purple plague (AuAl2) (Fm-3m)
functional: DFT (PBEsol)
cell volume per atom: 18.0 Å³/atom
experiment: volume = 18.00 Å³/atom (diffraction)